compound & space group & case & method & ΔH_f [eV atom⁻¹] & expt. \\
\hline
SrZnSi2O6 & I4/m & - & PBE & -2.56 & - \\
LiTcGe4 & I4/mcm & no spin & r2SCAN & -0.09 & - \\
PdBrCl & P-1 & - & r2SCAN & -0.52 & - \\
calcium beryllium germanide CaBeGe & P4/nmm & no spin & PBE & -0.38 & - \\
ZnMnCl4 & Cmcm & - & r²SCAN+U+rVV10 & -1.47 & - \\
Pd₂In intermetallic & Pnma & - & r2SCAN & -0.57 & formation enthalpy = -181.2 kJ/mol (powder, 320 K, liquid-tin solution calorimetry) \\
GaSBr & P4₂ & - & PBE & -0.74 & - \\
PH3S & P-1 & - & r²SCAN+D4 & -0.08 & - \\
Sr3Cu2O4 & Amm2 & - & r2SCAN & -2.02 & - \\
double perovskite La₂CoMnO₆ & P2₁/c & - & HSE06 & -2.69 & - \\
AcMnSiF & P4/nmm & - & r2SCAN & -1.91 & - \\
Tl2Ag3InTe4 & Pmn21 & - & PBEsol & -0.17 & - \\